Task: estimate the PBE+D3(BJ) result for Ge2MoCrTe6 [R3].
Answer: average volume per atom 26.2 Å³ per atom

As measured, GeS2 (Fdd2) has a volume of 24.82 Å³/atom (diffraction).
Q: What does PBEsol give for GeS2 (germanium disulfide) [Fdd2]?
A: The average volume per atom is 27.5 Å³ per atom.